DFT results

RuCuAl4 in P3m1, No. 156 by MS-B86bl => V/N 14.9 Å³/atom
Hg2STe in P-4m2, +3% biaxial strain in the (001) plane by PBEsol => V/N 30.3 Å³/atom
Co5Pt in Cmmm, No. 65 by r²SCAN+rVV10 => V/N 11.6 Å³/atom
Sn4CGe3 in P-4m2, No. 115 by PET-OMat-S (machine-learned potential) => V/N 26.1 Å³/atom
HfIrCu in Cmcm, -1.5% biaxial strain in the (010) plane by PBEsol => V/N 15.6 Å³/atom
ZnAlPTe in R3m, No. 160 by PET-OMat-S (machine-learned potential) => V/N 24.7 Å³/atom
MgZnO2 in R3m, at 2.5 GPa by rigid-ion Morse (force field) => V/N 11.7 Å³/atom
TaNb2Pd6Al3 in Cmmm, No. 65 by r²SCAN => V/N 15.1 Å³/atom
RbK5P2 in P3m1, No. 156, -1.5% biaxial strain in the (0001) plane by PET-OMat-S+D3(BJ) (machine-learned potential) => V/N 33.9 Å³/atom
ZrSi2C3 in Imm2, No. 44, -2.4% biaxial strain in the (100) plane by r²SCAN => V/N 11.7 Å³/atom
rock-salt ScP in Fm-3m, No. 225 by LDA => V/N 17.7 Å³/atom; vs experiment: volume = 18.74 Å³/atom (diffraction)
MgCdSe2 in I-42d by HSE06 => V/N 27.6 Å³/atom
KTlCd2F4Cl2 in I4mm, at 1 GPa by PBEsol => V/N 20.2 Å³/atom
Mg6Si2N in Fm-3m, No. 225 by r²SCAN-L => V/N 16.5 Å³/atom
KGaGeSeS3 in P1, No. 1 by HSEsol => V/N 27.0 Å³/atom
Ba4Hg in I4/m, No. 87 by r²SCAN => V/N 52.4 Å³/atom
BaPdCuSi in R3m by r²SCAN => V/N 22.2 Å³/atom
ZrGe2O6 in P-31m, No. 162 by WC => V/N 10.5 Å³/atom
Ag2HgSe4 in I4_1/a, No. 88 by PBEsol => V/N 22.3 Å³/atom
La4Mg3Ga in R-3m by HSE06 => V/N 30.1 Å³/atom
Hf4IrAu in P4/mmm, +3% uniaxial strain along [001] by r²SCAN-L => V/N 19.8 Å³/atom
RuCu8 in I4/mmm, No. 139, at 6 GPa by PBEsol => V/N 11.3 Å³/atom
TaCu2In in Fm-3m, No. 225, +3% biaxial strain in the (110) plane by r²SCAN => V/N 15.7 Å³/atom
HfTa2V3N6 in P-6m2, No. 187 by PBEsol => V/N 9.6 Å³/atom